First-principles data

At the rVV10 level, SbP3 (P1, triclinic) shows an average volume per atom of 23.0 A^3/atom. At the HSE06+D3(BJ) level, Zr2SSeTe2 (P3m1, trigonal) shows a K0 of 39 GPa. According to DFT-PBEsol, CdSiPSb (I2_12_12_1, orthorhombic) has a K0 of 63 GPa. At the PET-MAD-S 1.6 (machine-learned potential) level, Cu2In (Cmcm, orthorhombic) (at 2 gigapascals) shows a lowest zone-centre optic mode frequency (negative when imaginary) of 86.16 1/cm. At the revTPSS level, Mg3HfTi2Ir3Ga3 (Imm2, orthorhombic) shows a calculated band gap of 1.11 eV. At the hybrid DFT (HSE06) level, Na2MgSiTe4 (I-42m, tetragonal) (in the unit cell of Na2MgSiSe4) shows a lowest zone-centre optic mode frequency (negative when imaginary) of 68.13 1/cm. According to DFT-PBEsol, Al2WO6 (P-31m, trigonal) ((0001) plane strained biaxially by -1.2%) has a strain energy of 4.046 meV/atom and an average of the two in-plane principal stresses (tension taken as positive) of -5.867 GPa. According to BEEF-vdW, CsMgRhCl6 (P312, trigonal) has an average volume per atom of 31.3 A^3/atom. At the MS1 level, ZrRuCoP2 (I-4m2, tetragonal) shows a calculated band gap of 0.00 eV. At the DFT (r2SCAN) level, MgZnO2 (Pmmn) (+1% biaxial strain in the (100) plane) shows an average volume per atom of 9.6 A^3/atom. According to DFT-PBEsol, Na2LaBiSe4 (P2/m) has an average volume per atom of 27.0 A^3/atom. According to mBEEF, Si2GeC (Cm) has a SiC–SiGe mixing energy (P63mc endmembers as reference) of 274.4 meV/atom. At the hybrid DFT (HSE06) level, V4GaGeC2 (P-6m2) shows a calculated band gap of 0.00 eV. When AuCN (P6mm) is measured, the highest zone-centre phonon is 2236 cm⁻¹ (powder, infrared spectroscopy). At the HSE06+D3 level, AuCN (R3m) (remark: without LO-TO splitting) shows a highest phonon wavenumber at q = 0 (without LO–TO splitting) of 2334 1/cm. At the DD-PBE0 level, Ag2HgCl2Br2 (C2) (+2.25% shear strain between [001] and [010]) shows a calculated direct gap Eg,dir of 3.303 eV. According to DFT-PBEsol, PbTi2SnO6 (Amm2, orthorhombic) ((001) plane strained biaxially by +1.2%) (remark: doubtful) has a one-third of the trace of the high-frequency dielectric tensor of 6.913 and a mean long-wavelength refractive index of 2.629. At the PET-OMat-S (machine-learned potential) level, K4H2ClBr (P2/m, monoclinic) ((001) plane strained biaxially by -1.5%) shows an average volume per atom of 28.9 A^3/atom. In experiments on unstrained HfS2 (CdI2-type layered hexagonal, P-3m1), the band gap is 2.01 eV (single crystal, 300 K, optical absorption). According to SOGGA11-X, CdI2-type HfS2 (under uniaxial strain of -3% in the [11-20] direction) has a calculated band gap of 3.26 eV. At the HISS level, AgIn2SnBi (P3m1, trigonal) shows an electronic density of states near the Fermi level (within about 0.2 eV) of 0.386 states/eV per atom. At the GW (G0W0 from HSE06) level, TiSiO4 (Cmmm, orthorhombic) (in the unit cell of SnSiO4) shows a calculated band gap of 3.05 eV. When unstrained Ni3Sn (P63/mmc) is measured, the band gap is 0 eV (a metal, no gap). According to WC, Ni3Sn (I4/mmm, tetragonal) ((110) plane strained biaxially by -1%) has a calculated band gap of 0.00 eV. According to hybrid DFT (HSE06), Sr9P5N (Cm, monoclinic) has a highest zone-center phonon frequency of the computed cell of 331.8 1/cm. According to DFT (LDA), GaAlPBi (Pmm2, orthorhombic) (remark: without LO-TO splitting) has a highest phonon wavenumber at q = 0 (without LO–TO splitting) of 392 1/cm. At the DFT (LDA) level, ordered Na0.75Li0.25Br (Pm-3m, cubic) shows a one-third of the trace of the high-frequency dielectric tensor of 3.172, a mean long-wavelength refractive index of 1.781 and a birefringence n∥ − n⊥ relative to the optic axis of 0.000. At the DFT (r2SCAN) level, ordered Sc0.5Al0.5N (P4/mmm, tetragonal) (at 8 gigapascals) shows a calculated direct gap Eg,dir of 1.070 eV. At the BEEF-vdW level, TiCu3 (P4/mmm, tetragonal) shows an electronic density of states near the Fermi level (within about 0.2 eV) of 0.760 states/eV per atom, a Fermi-surface average of vF of 4.016 10⁵ m/s, a shear modulus (VRH average) of 34.85 GPa, a modulus of elasticity (Hill average) of 95.01 GPa, an elastic tensor component C11 of 135.6 GPa and an elastic tensor component C12 of 95.94 GPa. At the RPA@r²SCAN level, Sc2InGa2N5 (C2/m, monoclinic) shows an enthalpy of formation of -0.83 eV/atom. At the MACE-MPA-0+D3(BJ) (machine-learned potential) level, InGa4As2Sb3 (Imm2) (+2% biaxial strain in the (001) plane, other dimensions held) shows a lowest zone-centre optic mode frequency (negative when imaginary) of 44.13 1/cm. According to SCAN+rVV10, TiTa2W3 (P-3m1) has an average volume per atom of 16.2 A^3/atom. As measured, Sc2Te3 (Fddd) has a volume of 29.41 Å³/atom (298 K, diffraction). According to PET-MAD-S 1.6 (machine-learned potential), Sc2Te3 (R-3c, rhombohedral) has an average volume per atom of 30.7 A^3/atom. At the DFT (r2SCAN) level, Sn5GeSi3C (Cm, monoclinic) shows an average volume per atom of 24.9 A^3/atom. In the lab, HgGa2Se4 (thiogallate, I-4) shows a smallest direct gap of 1.95 eV (300 K, optical). According to B1WC, HgGa2Se4 (P-42m, tetragonal) has a calculated direct gap Eg,dir of 1.735 eV.